Simulation summary

We ran r²SCAN+D3(BJ)-ATM on monoclinic copper germanium sulfide and found that its theoretical energy gap is 0.5 eV. Measurements on it find a band gap of 1.65 eV (powder, 295 K, quantum-efficiency edge).

When LaRhNiZn in R3m is calculated with PET-OMat-S (machine-learned potential), the formation enthalpy is -0.5 eV atom⁻¹.

We ran RS-DDH+SOC on Pb2HfZrO6 in Imm2 and found that its theoretical energy gap is 2.9 eV.

When Ga5P2As2Sb in Imm2 is calculated with LDA, the harmonic mean of the directional hole effective masses is 0.107 m0.

When PtNi3Si2 in P4mm is calculated with GGA-PBEsol, the B0 is 221 GPa.

We ran GGA-PBEsol on MgGa2HfO6 in R3 and found that its C33 is 260.2 GPa, its C44 is 70.25 GPa, its ν_VRH is 0.313, its longitudinal acoustic velocity (polycrystalline average) is 6.384 km/s, its transverse acoustic velocity vT in polycrystalline form is 3.328 km/s and its Debye temperature from elastic wave velocities is 506.1 K.

We ran HSE on LaIrCu in Imma and found that its average volume per atom is 18 A^3/atom.

When RbGdIn2I6 in R3 is calculated with PBEsol+U+SOC, the total magnetic moment per atom is 0.7 μ_B/atom.